Calculated properties

BeCd2HgSe4 in Pm; SCAN; hole effective mass (harmonic mean over directions) 0.216 m_e
B1 YbTe, on the lattice of EuTe; GGA-PBEsol; mean nearest-neighbour distance 3.186 Å; average of the 6 shortest interatomic distances from the Yb site 3.186 Å
TaRuAgCo in Pmmm; LDA (VWN); electronic density of states near the Fermi level (within about 0.2 eV) 0.736 states/eV per atom; average v_F 2.617 10⁵ m/s; spin polarization around the Fermi energy -56.55 %; largest local spin magnetic moment μ_spin 0.656 μ_B
Al3PAs2 in P3m1; DFT-LDA; hole effective mass (harmonic mean over directions) 0.280 m_e
TiHfSr2O6 in I4/m, -1.5% biaxial strain in the (001) plane; MACE-MPA-0 (machine-learned potential); energy difference ΔE with respect to the unstrained lattice 5.482 meV atom⁻¹; mean in-plane normal stress in the tension-positive convention -4.548 GPa
CeSrO3 in P3m1, -3% biaxial strain in the (0001) plane, other dimensions held; GGA-PBE; computed minimum direct energy gap 2.077 eV
CoAl in P-6m2, on the lattice of TiCo; LDA (VWN); computed band gap 0.0 eV [expt.: unstrained CoAl (Pm-3m): band gap = 0 eV (metallic, no gap)]
Al4Se3S, sheet; GGA-PBEsol; ionization potential (IP) 6.0 eV
NbW3S4Te4 in Pm, +1.2% biaxial strain in the (010) plane; r²SCAN+D3(BJ); electronic density of states near the Fermi level (within about 0.4 eV) 0.317 states/eV per atom; energy difference ΔE with respect to the unstrained lattice 1.770 meV atom⁻¹; mean in-plane normal stress in the tension-positive convention 0.819 GPa
InGaN2 in Pmn2_1, Pm order with 50% unlike pairs; PET-MAD-S 1.6 (machine-learned potential); average volume per atom 13 Å³/atom
MoReS4 in P-6m2; r²SCAN+rVV10 (remark: doubtful: it includes the strain energy of another functional's geometry); formation energy -0.7 eV per atom
Al2GaSb3 in Imm2; PBE0@PBE; computed minimum direct energy gap 2.179 eV
Zr2PbBaO6 in Amm2, at 12 GPa; GGA-PBE; computed band gap 3.6 eV
PbSnSi2Ge4 in Fmm2; RPBE; computed band gap 0.0 eV
CuCo in I4_1/amd; r2SCAN meta-GGA (remark: doubtful: it includes the strain energy of another functional's geometry); formation energy 0.1 eV per atom
Pb2TaSc in Amm2; GGA-PBEsol; D_calc 11.96 g/cm^3; mean nearest-neighbour distance 2.942 Å; a-axis lattice constant 8.686 Å; lattice parameter b 3.964 Å; cell parameter along the c axis 5.164 Å; average of the 9 shortest interatomic distances from the Pb site 3.101 Å
NiCo2Cu in Pmm2, +2.25% shear strain between [100] and [001]; GGA-PBEsol; electronic density of states near the Fermi level (within about 0.2 eV) 1.095 states/eV per atom; average v_F 2.525 10⁵ m/s; spin polarization around the Fermi energy -70.96 %; largest local spin magnetic moment μ_spin 1.675 μ_B
ZrHfSr2O6 in P2_1/c, +2.4% biaxial strain in the (001) plane, other dimensions held; GGA-PBE; energy difference ΔE with respect to the unstrained lattice 16.31 meV atom⁻¹; mean in-plane normal stress in the tension-positive convention 7.675 GPa
Hf4Zr2NbN7 in C2/m, -1.5% uniaxial strain along [001]; GGA-PBE; electronic density of states near the Fermi level (within about 0.4 eV) 0.327 states/eV per atom; energy difference ΔE with respect to the unstrained lattice 2.495 meV atom⁻¹; uniaxial stress σ (positive in tension) -4.503 GPa
Ta2N3 in P-3m1, on the lattice of V2N3; GGA-PBEsol; mean nearest-neighbour distance 1.728 Å; average of the 6 shortest interatomic distances from the Ta site 2.018 Å
ZrHfN2 in P-6m2, +0.75% biaxial strain in the (10-10) plane; r2SCAN meta-GGA (remark: doubtful); average v_F 4.753 10⁵ m/s
YMg4Ca in P-6m2; GGA-PBEsol; average volume per atom 26 Å³/atom
LuGaO3 in Imm2; GGA-PBEsol; electron effective mass 0.32 m_e
tetragonal GeO2, -1% uniaxial strain along [001]; GGA-PBE; computed minimum direct energy gap 1.043 eV [expt.: unstrained GeO2 (rutile, P42/mnm): band gap = 4.68 eV (10 K, optical absorption)]